Simulation summary

## Lu-Pd-Sn compound LuPd2Sn (Fm-3m)
OFR2 results
volume: 18.2 Å³/atom
experimental value: volume = 18.34 Å³/atom (diffraction)

## HfZr2Co3Zn3In3 (Imm2)
TM results
remark: doubtful: the cell isn't fully relaxed
volume: 15.8 Å³/atom

## chalcopyrite CuAlS2 (I-42d)
PBEsol+D3(BJ)+U results
volume: 17.6 Å³/atom
experimental value: volume = 18.38 Å³/atom (diffraction)

## MgYTeSe (Cm)
HSE results
volume: 24.8 Å³/atom

## Zr3CuAu2Ga3Sn3 (P-1)
HISS results
volume: 18.7 Å³/atom

## YPt3P (yttrium platinum phosphide) (P4mm)
TM results
volume: 17.1 Å³/atom

## RbK3Na2Sb2 (P3m1)
HSE results
volume: 38.8 Å³/atom

## Ba-Mg-Pt compound BaMg2Pt (R3m)
GGA-PBEsol results
volume: 27.3 Å³/atom

## Rb4AlGa3Si2Ge2 (Imm2), under uniaxial strain of +1.6% in the [001] direction
GGA-PBEsol results
volume: 29.6 Å³/atom

## HgMg2SSe2 (P3m1)
LDA results
volume: 25.0 Å³/atom

## PrCoSi (praseodymium cobalt silicide) (P4/nmm)
r²SCAN results
remark: doubtful
volume: 19.4 Å³/atom

## ZnPbP2 (zinc lead phosphide) (P-4m2)
PET-MAD-S 1.6 (machine-learned potential) results
volume: 24.0 Å³/atom

## Cr3Si-type Mo3Sn
r²SCAN results
volume: 16.6 Å³/atom

## wurtzite magnesium telluride, at 1 GPa
GGA-PBEsol results
volume: 32.5 Å³/atom
experimental value: MgTe (P63mc) at ambient pressure: volume = 32.42 Å³/atom (diffraction)

## SrLi2GeS2Se2 (C2)
rev-vdW-DF2 results
volume: 22.5 Å³/atom

## Sc2SeS2 (Fdd2)
GGA-PBEsol results
volume: 21.4 Å³/atom

## Fe-Ir-Rh compound FeIr2Rh (I-4m2)
r²SCAN results
volume: 13.7 Å³/atom

## LaZnAl2Si (lanthanum zinc aluminum silicide) (Fmm2)
PET-OMAD-S (machine-learned potential) results
volume: 18.7 Å³/atom

## vanadium diantimonide (VSb2) (I4/mcm), -3% isotropic strain within the (110) plane
HISS results
volume: 18.4 Å³/atom
experimental value: unstrained VSb2 (I4/mcm): volume = 20.18 Å³/atom (293 K, diffraction)

## barium triselenide (BaSe3) (P-42_1m), at 1 GPa
r²SCAN results
volume: 28.2 Å³/atom
experimental value: BaSe3 (P-421m) at ambient pressure: volume = 28.15 Å³/atom (diffraction)

## LiBSiS4 (I-4)
r²SCAN results
volume: 18.3 Å³/atom

## Pb3CdTe4 (lead cadmium telluride) (C2/m)
r²SCAN results
volume: 33.1 Å³/atom

## α-silver gallium oxide (R-3m)
r2SCAN+D4 results
volume: 11.8 Å³/atom
experimental value: AgGaO2 (Pna21): volume = 13.59 Å³/atom (293 K, diffraction)

## Ag3As11 (silver arsenide) (Cm), -1% isotropic strain within the (001) plane
GGA-PBEsol results
volume: 23.8 Å³/atom